DFT results

Cs2 O12 Te1 W3 in P6_3, no. 173 | r2SCAN+D4, Reuss's bound, as under hydrostatic pressure | B_0 49 GPa
skutterudite iridium triarsenide | GGA-PBE | B_0 129 GPa [experiment: bulk modulus 150 GPa (skutterudite)]
hafnium germanate in I4_1/a, no. 88 | r²SCAN | B_0 243 GPa [experiment: bulk modulus 242 GPa]
γ′-Ni3Al in Pm-3m | vdW-DF3-opt2 | B_0 192 GPa [experiment: bulk modulus 174 GPa]
chalcopyrite-type zinc silicon phosphide | revPBE | B_0 80 GPa [experiment: bulk modulus 97.5 GPa (powder)]
C15 HfV2 in Fd-3m | r2SCAN+D4 | B_0 119 GPa [experiment: bulk modulus 117 GPa (sound velocity)]
otavite (cadmium carbonate) in R-3c, no. 167 | HSE | B_0 100 GPa [experiment: bulk modulus 98 GPa (powder, 295 K, X-ray P-V data to 7.3 GPa)]
zinc-blende ZnTe | PET-OMAD, Reuss's bound at 300 K, on a structure that the potential relaxed and DFT didn't | B_0 47 GPa [experiment: bulk modulus 51 GPa (cubic ZnS type, mean cation polyhedral modulus, equals crystal's by symmetry)]
Ni-Sn compound Ni3Sn4 in C2/m, no. 12 | GGA-PBE | B_0 99 GPa
indium niobate in P2/c, no. 13 | vdW-DF2 | B_0 148 GPa [experiment: bulk modulus 179 GPa (wolframite)]
C-type scandium(III) oxide | r2SCAN+D4 | B_0 185 GPa [experiment: bulk modulus 188 GPa (isothermal)]
L12 Zr3Al | revPBE | B_0 96 GPa
B2 TmZn | vdW-DF-cx | B_0 72 GPa [experiment: bulk modulus 70.7 GPa (300 K)]
wolframite-type magnesium tungsten oxide | rVV10 | B_0 141 GPa [experiment: bulk modulus 160 GPa (wolframite, powder, high-pressure x-ray diffraction)]
skutterudite rhodium triantimonide | r2SCAN, Reuss's bound at 300 K | B_0 94 GPa [experiment: bulk modulus 95 GPa (skutterudite, powder, 298 K, Birch fit below 10 GPa, B0' fixed at 6, high-pressure XRD)]
α-WB in I41/amd | revPBE | B_0 335 GPa [experiment: bulk modulus 381 GPa (powder, radial X-ray diffraction in a diamond anvil cell to 36 GPa)]